* InGa3As4 [P-43m]: PBEsol (remark: without LO-TO splitting) top optical phonon 248 cm⁻¹
* CsK4Cl5 [Immm], on the lattice of CsRb4Cl5: r2SCAN (remark: without LO-TO splitting) top optical phonon 158 cm⁻¹
* SiGe [P3m1], +1.5% biaxial strain in the (0001) plane: GFN1-xTB (tight binding) (remark: without LO-TO splitting) top optical phonon 327 cm⁻¹ [experimental value: Si0.5Ge0.5 (diamond-type random alloy, Fd-3m): highest zone-centre phonon = 490 cm⁻¹ (film, 300 K, Raman scattering)]
* copper germanium selenide [#157]: PET-MAD-S 1.6 (machine-learned potential) (remark: without LO-TO splitting) top optical phonon 252 cm⁻¹